Computed values

Formula & Symmetry & System & Theory & Remark & Theoretical electronic band gap [eV] & expt. \\
\hline
NaLiSc2S4 & P3m1 & - & HSE06 & - & 2.52 & - \\
As1 Hf2 K1 O6 & Amm2, #38 & - & AM05 & - & 3.34 & - \\
Pt1 Si4 Ti2 Zr1 & Pm, #6 & - & HSE06 & - & 0.00 & - \\
Mg1 Pb2 Te4 Zn1 & Pmm2, #25 & - & HSE06 & - & 1.18 & - \\
As2 Ba3 Be3 H3 P1 & R3, #146 & - & HSE06 & - & 2.11 & - \\
cinnabar-type mercury oxide & - & +2% uniaxial strain along [11-20] & HSE06+D3 & doubtful: two programs disagree under rev-vdW-DF2 & 2.71 & unstrained HgO (Pnma): band gap = 1.9 eV (powder) \\
Hf2 Sn3 Te10 & P-3m1, #164 & - & MS-B86bl & - & 0.00 & - \\
Ge6SnSi3C6 & Pm & +2% biaxial strain in the (001) plane & PBEsol & - & 0.21 & - \\
Y4LuSb5 & I4/m & - & PBEsol & - & 0.00 & - \\
B19 TiPd & - & -3.6% uniaxial strain along [100] & PBEsol & - & 0.00 & - \\
Co1 Fe1 & Cmme, #67 & - & r2SCAN & - & 0.00 & Co1 Fe1 (phase not stated): band gap = 0 eV (metallic, no gap) \\
ordered Ga₀.₂₅Sc₀.₇₅N & C2/m, #12 & - & PBEsol & - & 0.48 & - \\
Al2 Ni9 Si1 & P4/mmm, #123 & - & PBEsol & - & 0.00 & - \\
Cu3 Ni2 Zr1 & P6/mmm, #191 & - & LDA & - & 0.00 & - \\
Mo1 Ru1 Si1 & P-6m2, #187 & on the lattice of MoRuGe & PBEsol & - & 0.00 & - \\
Cd1 Hg2 Mg1 Se4 & P-1, #2 & -2.4% biaxial strain in the (010) plane & LC-ωPBE & - & 6.54 & - \\
B1 Mn1 Sn1 & P2₁/m, #11 & - & PBEsol & - & 0.00 & - \\
TiSnPt2S8 & C2/m & +0.8% uniaxial strain along [001] & SCAN & - & 0.63 & - \\
Al5 As6 Ga1 & Pmm2, #25 & - & LDA & - & 1.38 & - \\
Cu3 Pd5 & C2/m, #12 & - & r2SCAN & - & 0.00 & - \\
C₆H₁₂Se₂ & P-1, #2 & at 1.5 GPa & r2SCAN+D3(BJ) & - & 1.85 & - \\
InSbH6 & Fm-3m & - & TASK & - & 0.00 & - \\
Re3 S5 Ta1 Te3 & Pm, #6 & - & rev-vdW-DF2 & - & 0.00 & - \\
Be2 P3 Sb1 Sn2 & C2, #5 & - & DD-PBE0 & - & 0.80 & - \\
S7 Se3 Sn4 Zr1 & P3m1, #156 & - & r2SCAN0 & - & 2.22 & - \\
hcp elemental iron & P6₃/mmc, #194 & +3.6% shear strain between [11-20] and [1-100] & GW (G0W0@PBEsol) & - & 0.00 & unstrained Fe (Im-3m): band gap = 0 eV (a metal, no gap) \\
rhombohedral Al4C3 & R-3m & - & HSE06 & - & 2.18 & band gap = 3.0 eV (approximate value) \\
C₆H₄S₄ & P2₁/c, #14 & at 4.5 GPa & HISS & - & 2.12 & - \\
Ga5AlAs2Sb4 & C2 & - & HSE06 & - & 0.99 & - \\
ZrSn2S3Se3 & Cm & - & AK13 & - & 0.96 & - \\
Co1 In1 Ni1 Sb1 & Pmma, #51 & +3% biaxial strain in the (100) plane, other dimensions held & r2SCAN & - & 0.00 & - \\
ordered Sn₀.₇₅Ge₀.₂₅Te & P2/c, #13 & +1.5% uniaxial strain along [001] & HSE06 & - & 0.38 & - \\